Computed values

diamond cubic Si [Fd-3m]
functional: CHGNet 0.3.0 (machine-learned potential)
average volume per atom: 20 Å³/atom
measured: volume = 20.02 Å³/atom (diffraction)

PtNiGe2 [Pmn21], +1% biaxial strain in the (001) plane
functional: DFT (PBEsol)
average volume per atom: 15 Å³/atom

face-centered cubic Pd
functional: GFN1-xTB (tight binding)
average volume per atom: 16 Å³/atom
measured: volume = 14.75 Å³/atom (diffraction)

Bi1 Sb3 Se1 Te5 [Cm], -2.4% biaxial strain in the (100) plane
functional: MACE-MPA-0+D3(BJ) (machine-learned potential)
average volume per atom: 31 Å³/atom